Crystal & Symmetry & System & Theory & Remark & Result & experiment \\
\hline
SrNbO$_3$ & Pm$\bar{3}$m & same cell size and shape as SrTiO$_3$ & GGA-PBEsol & - & DOS(E$_F$) 0.211 states/eV per atom & - \\
cubic Ag$_2$O & Pn$\bar{3}$m & - & PET-OMat-S (machine-learned potential) & - & lowest ω$_{opt}$(Γ) (< 0 if imaginary) 29.05 cm^-1 & - \\
Pb2NbHfO6 & P4/mmm, tetragonal & - & GGA-PBE & doubtful & volume 14 A^3/atom & - \\
InCu$_7$O$_4$ & C2/m & biaxially strained by -3% in the (001) plane, cell otherwise fixed & MACE-MPA-0 (machine-learned potential) & - & lowest ω$_{opt}$(Γ) (< 0 if imaginary) 18.39 cm^-1 & - \\
MnFePtNi & Pmmm & +2.4% biaxial strain in the (001) plane, other dimensions held & DFT-LDA & - & mean nearest-neighbor separation 2.589 Å; shortest Pt–neighbor distance in the first coordination shell 2.589 Å; longest Pt bond length in the first coordination shell 2.599 Å & - \\
MgCdAsCl & P3m1 & - & PET-OMat-S (machine-learned potential) & - & Voigt–Reuss–Hill shear modulus 9.97 GPa; Young's modulus E in the Hill approximation 26.87 GPa; elastic stiffness coefficient c$_{11}$ 47.55 GPa; elastic stiffness coefficient c$_{12}$ 34.16 GPa; elastic stiffness coefficient c$_{13}$ 16.26 GPa; elastic stiffness coefficient c$_{33}$ 41.19 GPa & - \\
Li$_2$TaNbO$_6$ & C2 & (001) plane strained biaxially by -1.5% & DFT-LDA & - & longest Nb bond length in the first coordination shell 1.996 Å; strain along the (001) plane normal -0.086 % & - \\
ordered Sn$_{0.5}$Ge$_{0.2}$Si$_{0.3}$ & R3m & ε_[0001] = +3%, uniaxial & r2SCAN+rVV10 & - & density of states N(E) averaged over approximately E$_F$ ± 0.2 eV 0.096 states/eV per atom & - \\
ordered Cd$_{0.5}$Zn$_{0.5}$Se & R3m & biaxially strained by +2% in the (0001) plane, cell otherwise fixed & vdW-DF-cx & - & lowest ω$_{opt}$(Γ) (< 0 if imaginary) 45.02 cm^-1 & - \\
Pb$_2$HfZrO$_6$ & R3m & pressure: 3 GPa & GGA-PBE & - & volume change -2.266 % & - \\
marcasite FeTe$_2$ & Pnnm & ε_[010] = +1%, uniaxial & GGA-PBE & - & longest Te bond length in the first coordination shell 2.575 Å; average transverse strain -0.147 % & - \\
MoN$_2$ & P6$_3$/mmc & - & PET-OMAD-S (machine-learned potential) & - & bulk modulus 319 GPa & MoN2 (3-layer polytype, R3m): bulk modulus 77 GPa (powder, 300 K, synchrotron XRD in diamond-anvil cell) \\
MgSiAs$_2$O$_8$ & Amm2 & ε = +2% along [010], all other strain components zero & GGA-PBEsol & - & energy relative to the unstrained structure 3.420 meV per atom; uniaxial normal stress (compression negative) 5.181 GPa & - \\
SbTaF8 & Cmmm & - & GGA-PBE & - & calculated direct band gap 2.533 eV & - \\
ordered Sc$_{0.8}$In$_{0.2}$N & R$\bar{3}$m & (0001) plane strained biaxially by -3% & GGA-PBEsol & - & strain along the (0001) plane normal 1.510 % & - \\
wurtzite BN & - & - & SCAN & - & calculated direct band gap 8.967 eV & BN (hexagonal (layered), P63/mmc): smallest direct gap 6.42 eV (film, 300 K, photocurrent excitation spectroscopy) \\